Calculated properties

| Formula | Symmetry | Case | Theory | Remark | Result | observed |
|---|---|---|---|---|---|---|
| Zr<sub>3</sub>N<sub>2</sub> | Immm, #71 | neutral zirconium vacancy (V<sub>Zr</sub>) (site 1 of 2), 35-atom cell, Zr-rich | DFT (LDA) | doubtful: it includes the strain energy of another functional's geometry | formation enthalpy 4.53 eV | - |
| HfTaSSe3 | P3m1 | F substituting for S, 1 in 4 | HSE06+D3(BJ) | doubtful: the average over energy may be far from the value at the Fermi level itself, and can even change the other way | DOS within ~0.4 eV of E<sub>F</sub> 0.232 states/eV per atom | - |
| Ga<sub>6</sub>Ti<sub>10</sub>N | P-31m, #162 | manganese replacing titanium (Mn<sub>Ti</sub>) (site 1 of 3), 1 in 20 | DFT (r2SCAN) | - | lattice parameter a 7.541 Å; c 5.195 Å; ⟨d<sub>NN</sub>⟩ (dopant site, 8-fold coordination) 2.553 Å; volume change per atom -1.794 % | - |
| Ag<sub>11</sub>NaSb<sub>4</sub>O<sub>16</sub> | P2, #3 | - | DFT (r2SCAN) | - | direction-averaged hole mass m<sub>h</sub> (harmonic mean) 2.201 m₀ | - |
| ordered Ta<sub>0.8</sub>Nb<sub>0.2</sub> | I4/m, #87 | neutral niobium vacancy (V<sub>Nb</sub>), 25-atom cell, Nb-rich | hybrid DFT (HSE06) | doubtful: it includes the strain energy of another functional's geometry | formation enthalpy 3.04 eV | - |
| Li2ZrF6 | P-31m | - | r2SCAN+rVV10 | - | mean atomic volume 10.8 Å³/atom | volume = 11.09 Å³/atom (diffraction) |
| In<sub>8</sub>Mg | - | (001)-oriented slab, about 10 Å thick | DFT-PBEsol | - | work function 3.95 eV | - |
| ZrAg<sub>2</sub>Sr<sub>2</sub>S<sub>5</sub> | C2/m, #12 | (0 1 0) surface, 3.9 Å film | hybrid DFT (HSE06) | - | CBM depth below vacuum 2.59 eV | - |
| Ag<sub>6</sub>SiSO<sub>8</sub> | I4<sub>1</sub>/amd, #141 | zirconium replacing silver (Zr<sub>Ag</sub>) (5-fold site), 1 in 12 | hybrid DFT (HSE06) | - | calculated HOMO-LUMO energy gap ΔE<sub>HL</sub> 0.000 eV | - |
| Sc3Si5 | P31m | Al substituting for Si (6-fold site), 1 in 15 | hybrid DFT (HSE06) | - | DOS within ~0.4 eV of E<sub>F</sub> 0.282 states/eV per atom | - |
| Al<sub>4</sub>Ga<sub>4</sub>NP<sub>7</sub> | P1, #1 | - | hybrid DFT (HSE06) | - | calculated largest gap near E<sub>F</sub> 1.005 eV; calculated HOMO-LUMO energy gap ΔE<sub>HL</sub> 1.005 eV | - |
| CoNiCuAl | F-43m | Ge substituting for Al, 1 in 8 | PET-MAD-S 1.6 (machine-learned potential) | - | energy of substitution 0.43 eV | - |